Computed values

TaNbCN (space group P63mc) was studied in r2SCAN+SOC, where its volume equals 11.2 Å³ per atom.
When unstrained Li2O (Fm-3m) is measured, the volume is 8.18 Å³/atom (diffraction). Within PET-OMat-S (machine-learned potential), Li2O (space group P42/mnm) (ε_biax = -1.2% in the (110) plane) is found to have a volume of 9.4 Å³ per atom.
Measurements on unstrained MoIr3 (P63/mmc) find a volume of 14.29 Å³/atom (diffraction). Within r²SCAN, MoIr3 (space group P63/mmc) (ε_biax = -1.2% in the (11-20) plane) is found to have a volume of 14.2 Å³ per atom.
Within HSE06, TaSi (space group I41md) is found to have a volume of 16.8 Å³ per atom.
Sn3P4 (space group P-43m) was studied in MACE-MPA-0 (machine-learned potential), where its volume equals 25.8 Å³ per atom.
Within PBEsol, Al5NP3Sb (space group Cm) is found to have a volume of 19.2 Å³ per atom.
Sr2PtAl (space group R3m) was studied in optB88-vdW, where its volume equals 33.6 Å³ per atom.
Hf2ZrGeO8 (space group I-4) was studied in r²SCAN, where its volume equals 10.9 Å³ per atom.